Simulation summary

GGA-PBE predicts that Na2H2SbCl [Pm] has a calculated smallest direct gap of 0.831 eV.
r²SCAN predicts that In3Ga2AlAs6 [P3m1] has a formation energy of -0.41 eV/atom.
rev-vdW-DF2 gives CuGeO2 [P4/nmm] a formation energy of -0.88 eV/atom.
GGA-PBE predicts that Sr2TiSnO6 [I4/m] (+2.4% biaxial strain in the (001) plane) has a mean electron effective mass of 0.59 m_e.
GGA-PBEsol gives TaNbCN [P4/mmm] (-1.2% biaxial strain in the (100) plane) a density of states within about 0.2 eV of the Fermi level of 0.391 states/eV per atom, a mean Fermi velocity of 8.650 10⁵ m/s, an energy relative to the unstrained cell of 6.561 meV/atom and a mean in-plane stress, positive in tension of -7.844 GPa.
PET-OMAD-S (machine-learned potential) predicts that Hg2Cd2SeSTe2 [Pmm2] has a bulk modulus of 46 GPa.
When unstrained BaMgTe2O7 (Ama2) is measured, the volume is 14.04 Å³/atom (296 K, diffraction). PET-OMat-S (machine-learned potential) predicts that BaMgTe2O7 [Ama2] (-3% uniaxial strain along [100]) has a volume of 14.6 Å³/atom.
GGA-PBEsol predicts that Nd2NiSi3 [P-6m2] has a density of states within about 0.2 eV of the Fermi level of 1.991 states/eV per atom, a spin polarisation near the Fermi level of 60.69 % and a largest spin moment on one atom of 2.954 μB.